Computed values

Calculations on ScIn3O6 in P-6m2 with DFT (PBEsol) yield a Debye temperature derived from elastic moduli of 423.8 K.
With DFT (r2SCAN), we obtain for Li2TlBiO4 (lithium thallium bismuth oxide) in I-42m a minimum optical phonon frequency ω_min at the Γ point (imaginary modes negative) of 97.02 cm-1, a mean electronic dielectric constant ε_∞ of 6.335, a static refractive index n(0) averaged over directions of 2.517 and a birefringence (n_e − n_o) of -0.234.
Calculations on NaAu3ZrSe4 (sodium gold zirconium selenide) in P-43m with r²SCAN0 yield a calculated minimum direct band gap of 2.013 eV.
Calculations on the Ag-Cu-Ru compound Ag2CuRu in I-4m2 with DFT (r2SCAN) yield a calculated band gap of 0.00 eV.
Calculations on Hf3TaN4 (hafnium tantalum nitride) in Pmm2 (+1.5% uniaxial strain along [100]) with MACE-MPA-0 (machine-learned potential) yield a total energy per atom referenced to zero strain of 3.250 meV per atom and an axial stress under uniaxial loading (tensile positive) of 6.044 GPa.
With WC, we obtain for NaLaIn2Br6 (sodium lanthanum indium bromide) in R3 a calculated band gap of 3.13 eV.
With vdW-DF3-opt2, we obtain for In2PbCl6 in R3 a cell volume per atom of 27.6 Å³ per atom.
Calculations on hafnium nitride iodide in P4/nmm with HSE06+D3(BJ) yield a cell volume per atom of 20.6 Å³ per atom.
Calculations on NaInSe2 in C2 with hybrid DFT (HSE06) yield a calculated band gap of 1.89 eV.
With DFT (PBEsol), we obtain for NbBiO5 (niobium bismuth oxide) in P4/n (remark: doubtful) a static k value of 72.6.
With SevenNet-l3i5 (machine-learned potential), we obtain for SrLaPt2Sb2 (strontium lanthanum platinum antimonide) in P-3m1 an elastic stiffness coefficient c44 of 19.11 GPa, a ν_H of 0.372, a polycrystalline longitudinal elastic wave velocity v_l of 3.340 km/s, a transverse elastic wave velocity in the polycrystal of 1.508 km/s and a Debye temperature derived from elastic moduli of 169.5 K.
Calculations on InBiO4 (indium bismuth oxide) in P2/c with hybrid DFT (HSE06) (remark: doubtful: it includes the strain energy of another functional's geometry) yield a formation energy per atom of -1.08 eV per atom.
With AM05, we obtain for Ba2ZnTe2F2 in P-4m2 (+2.25% shear strain between [001] and [100]) a calculated minimum direct band gap of 1.495 eV.
Calculations on Cd3Zn2S4Se in R3m (-1.5% uniaxial strain along [11-20]) with hybrid DFT (HSE06) yield a minimum optical phonon frequency ω_min at the Γ point (imaginary modes negative) of 28.67 cm-1.
With HSE06+D3, we obtain for SiSe2 in Ibam (at 6 GPa) (remark: without LO-TO splitting) a highest optical phonon frequency at Γ of 535 cm-1. When SiSe2 (bulk chain structure of edge-sharing tetrahedra, Ibam) at ambient pressure is measured, the highest zone-centre phonon is 515 cm⁻¹ (Raman).
Calculations on RbK4AuP2 (rubidium potassium gold phosphide) in R-3m with MS1 yield a formation energy per atom of -0.40 eV per atom.
With PET-MAD-S 1.6 (machine-learned potential), we obtain for InGa3As2Sb2 in R3m a cell volume per atom of 27.3 Å³ per atom.
Calculations on GaAl2N3 (gallium aluminum nitride) in Imm2 (-2% biaxial strain in the (001) plane) with DFT (r2SCAN) yield a calculated minimum direct band gap of 3.910 eV. Measurements on GaAl2N3 (alloy, P63mc) find a band gap of 4.87 eV (film, optical transmittance and reflectance).
With hybrid DFT (HSE06), we obtain for Sn5GeSi3C3 in Cm a cell volume per atom of 20.3 Å³ per atom.
Calculations on CsRbAu2O4 (cesium rubidium gold oxide) in Amm2 with DFT (PBEsol) yield a cell volume per atom of 23.0 Å³ per atom.
With OFR2, we obtain for Al4AsBi3 in P-43m a cell volume per atom of 29.2 Å³ per atom.
With r²SCAN+SOC, we obtain for CuHg2AlSe4 in I-42m a cell volume per atom of 25.2 Å³ per atom.
With hybrid DFT (HSE06), we obtain for CdSbP in C2 (+1.5% uniaxial strain along [100]) a first-shell Cd bond distance (max.) of 2.954 angstrom and an average transverse strain of -0.479 %.
Calculations on the Ba-Au compound BaAu5 in F-43m with DFT (LDA) yield a N(E) within ~0.2 eV of E_F of 0.431 states/eV per atom.